DFT results

With HSE06+D3(BJ), we obtain for C5H6IN3O2 (space group P212121) (pressurized to 1 GPa) a calculated band gap of 2.57 eV. When C5H6IN3O2 (P212121) at ambient pressure is measured, the optical gap is 2.53 eV (UV-Vis transmission cutoff).
With BEEF-vdW, we obtain for CrRu3 (space group Pm-3m) (+1.6% axial strain in the [001] direction) a mean density of states in a window of roughly ±0.2 eV centred on EF of 1.163 states/eV per atom, a ⟨vF⟩ of 4.129 10⁵ m/s, a strain-induced change in total energy of 2.790 meV per atom and a uniaxial stress (tension positive) of 3.933 GPa.